MACE-MPA-0 (machine-learned potential) gives ZrTiSiGe in Pm (at 3 GPa) a volume of 17 Å^3/atom.
DFT-PBEsol gives CrOsHgZn in P4mm (at 8 GPa) a net spin moment of 0.8 μ_B/atom.
DFT-PBE predicts that La2ScLuO6 in Pm has a CBM effective mass of 0.64 m_e.
DFT-PBEsol predicts that PbHg2Zn2O5 in C2/m (remark: doubtful: the gap is so narrow that the bands may be crossed or inverted) has a computed bandgap energy of 0.1 eV.
Measurements on Fe0.333Co0.333Ni0.333 (alloy, Fm-3m) find a saturation moment per atom of 1.702 μB (5 K, SQUID magnetometry). DFT (r2SCAN) gives FeCoNi in I4mm a net spin moment of 1.8 μ_B/atom.
vdW-DF-C09 gives an ultrathin sheet of Mo3SnTe8 a N(E) within ~0.2 eV of EF of 0.459 states/eV per atom.
PBE+D3(BJ) predicts that NaInBr4 in P3m1 (-1% [11-20] uniaxial strain) (remark: without LO-TO splitting) has a maximum zone-center phonon frequency (no LO-TO splitting) of 181 cm-1.
DFT-PBEsol predicts that MnTe in P63/mmc (-1% biaxial strain in the (0001) plane) has a net spin moment of 0.0 μ_B/atom.
rSCAN predicts that Ga2AlBN4 in Pm (remark: doubtful) has an orientationally averaged effective hole mass (harmonic average) of 0.564 m_e.
HSE06@PBE gives Cd3ZnPbSeTe4 in C222 (on the lattice of Cd3ZnHgSeTe4) a computed smallest direct gap of 1.351 eV.
PET-OMat-S (machine-learned potential) gives TiTa4VC4 in C2/m (+2% biaxial strain in the (001) plane) an E_strain of 13.12 meV atom⁻¹ and a mean biaxial stress (tension positive) of 8.326 GPa.
DFT (LDA) gives rutile WO2 in P42/mnm (remark: doubtful) a N(E) within ~0.4 eV of EF of 0.259 states/eV per atom.